Compound & Symmetry & System & Method & Remark & Result & measured \\
\hline
MgAl$_2$SnP$_4$ & Pc & - & DFT (r2SCAN) & - & net magnetization 0.00 μB/atom & - \\
KNiCu$_5$AlAs$_2$ & R3m & - & DFT (r2SCAN) & - & average volume per atom 15.9 Å3/atom & - \\
Mg3NiSbTe2 & R3m & (10-17) surface & DFT (r2SCAN) & on the Mg side of (10−17), next to Mg and Ni & adsorption energy ΔE$_{ads}$ of H$_2$ dissociated into neighboring fragments, calculated with r2SCAN -0.75 eV & - \\
Mg3Pd2Te & I4/mmm & - & DFT (r2SCAN) & - & average volume per atom 21.0 Å3/atom & - \\
Cu$_7$Se$_4$ & P$\bar{1}$ & - & DFT (r2SCAN) & - & shear modulus 12 GPa; Young's modulus 33 GPa & - \\
BaZn$_2$(AsO$_4$)$_2$ & R$\bar{3}$ & - & DFT (r2SCAN) & - & average volume per atom 13.1 Å3/atom & BaZn2(AsO4)2 (P21/c): volume = 15.90 Å³/atom (diffraction) \\
Ni$_6$Cu$_{12}$O & P2$_1$/m & (001) facet & DFT (r2SCAN) & - & surface energy per unit area 0.75 J/m^2 & - \\
NiTi(PO$_4$)$_2$ & Pnnm & - & r2SCAN+U & - & heat of formation -2.50 eV per atom & - \\